Computed values

At the PBE level, InScN2 (P3m1) shows a hole effective mass mh* harmonically averaged over directions of 0.615 m_e. According to PBE, SnO2 (P42/nmc) has a mean atomic volume of 11.9 Å³ per atom. As measured, SnO2 (P42/mnm) has a volume of 11.97 Å³/atom (diffraction). According to PBE+U, CoZnFe4O8 (F-43m) has a mean atomic volume of 11.1 Å³ per atom. At the PBEsol level, CoTi (Pm-3m) (remark: doubtful) shows a magnetic moment of 0.28 Bohr magnetons per atom. At the r2SCAN+D3(BJ) level, InGaAl2Sb4 (P1) (Cm order with 54% unlike pairs) (remark: doubtful: it includes the strain energy of another functional's geometry) shows a total energy with respect to the Cm configuration with 46% unlike-atom pairs of 1.591 meV atom⁻¹. According to PET-OMat-S (machine-learned potential), half-Heusler ErNiSb (F-43m) has a ΔEf of -0.90 eV per atom. At the PBE+D3(BJ) level, InGaSe2 (R3m) shows a hole effective mass mh* harmonically averaged over directions of 0.120 m_e, a G_Hill of 17.29 GPa, an isotropic Young's modulus in the Voigt–Reuss–Hill (VRH) scheme of 43.17 GPa, a c11 of 75.04 GPa and a c12 of 21.73 GPa. According to AM05, Ag8S (Immm) (remark: doubtful: it includes the strain energy of another functional's geometry) has a ΔEf of 0.20 eV per atom. At the r2SCAN level, WSiC2 (P3m1) (under biaxial strain of +2.25% in the (0001) plane) (remark: without LO-TO splitting) shows a highest Γ-point phonon frequency of 757 1/cm. At the Stillinger-Weber (force field) level, Cd2HgSeTe2 (P3m1) (-0.75% biaxial strain in the (0001) plane) shows a strain energy per atom of 0.966 meV atom⁻¹ and a direction-averaged in-plane stress σip (positive for tension) of -0.645 GPa. According to MACE-MPA-0 (machine-learned potential), GaSb3As4 (R3m) has a mean atomic volume of 31.9 Å³ per atom. At the HSE06@PBE level, MgZn2Te3 (P3m1) shows a theoretical VBM–CBM gap of 2.12 eV. According to MACE-MPA-0+D3(BJ) (machine-learned potential), HfZr3O8 (Pm) has a lowest ω_opt(Γ) (< 0 if imaginary) of 90.38 1/cm. At the PBE+D3(BJ) level, HfSnSe4 (P-3m1) (under 6 GPa) shows a lattice parameter a of 3.674 Å, a lattice constant c of 11.35 Å, a ρ of 7.672 g/cc, a mean nearest-neighbour (NN) spacing of 2.654 Å, a minimum first-shell coordination distance d_min of Hf of 2.645 Å and a distance from Hf to its farthest first-shell neighbor of 2.645 Å. At the HSE06@PBE level, GeS2 (I-42d) (on the lattice of SiS2) shows a theoretical VBM–CBM gap of 3.09 eV. Experiment gives unstrained GeS2 (amorphous) an optical gap of 3.2 eV (298 K, approximate). At the r2SCAN level, CoCuSn2 (P-3m1) (-1% biaxial strain in the (11-20) plane) shows a lattice parameter a of 3.979 Å, a lattice constant c of 5.036 Å, a ρ of 8.567 g/cc, a mean nearest-neighbour (NN) spacing of 2.546 Å, a minimum first-shell coordination distance d_min of Co of 2.518 Å and a distance from Co to its farthest first-shell neighbor of 2.580 Å. According to r2SCAN, a two-dimensional crystal of HgSbSe2S has a CBM depth below vacuum of 4.93 eV. According to optB86b-vdW, MgZr2N3Cl (P4/mmm) has a mean atomic volume of 13.7 Å³ per atom. At the PET-OMat-S (machine-learned potential) level, NaNbO3 (R3m) (under biaxial strain of +3.6% in the (11-20) plane) shows a strain energy per atom of 18.81 meV atom⁻¹ and a direction-averaged in-plane stress σip (positive for tension) of 5.887 GPa. According to GFN1-xTB (tight binding), Ga3PAs2 (P3m1) (under biaxial strain of +1.5% in the (0001) plane) has a mean atomic volume of 24.0 Å³ per atom. At the PBE level, auricupride (AuCu3) (shear strain of +2.25% between the [110] and [001] directions) shows a DOS near EF (about ±0.2 eV) of 0.281 states/eV per atom, a mean Fermi velocity ⟨vF⟩ of 8.429 10⁵ m/s, a strain energy per atom of 1.547 meV atom⁻¹ and a shear stress τ of 1.728 GPa. According to PET-OMat-S (machine-learned potential), Co4Fe2AlGe (P4/nmm) has a lowest ω_opt(Γ) (< 0 if imaginary) of 108.8 1/cm. According to PBEsol, CoNiSi4 (C2/m) (-2.4% biaxial strain in the (001) plane, other dimensions held) has a DOS near EF (about ±0.4 eV) of 0.165 states/eV per atom, a strain energy per atom of 20.72 meV atom⁻¹ and a direction-averaged in-plane stress σip (positive for tension) of -11.52 GPa. According to r2SCAN, ZrNb2MoN4 (Cm) (+1% biaxial strain in the (100) plane) has a DOS near EF (about ±0.2 eV) of 0.244 states/eV per atom, a strain energy per atom of 3.190 meV atom⁻¹ and a direction-averaged in-plane stress σip (positive for tension) of 4.755 GPa.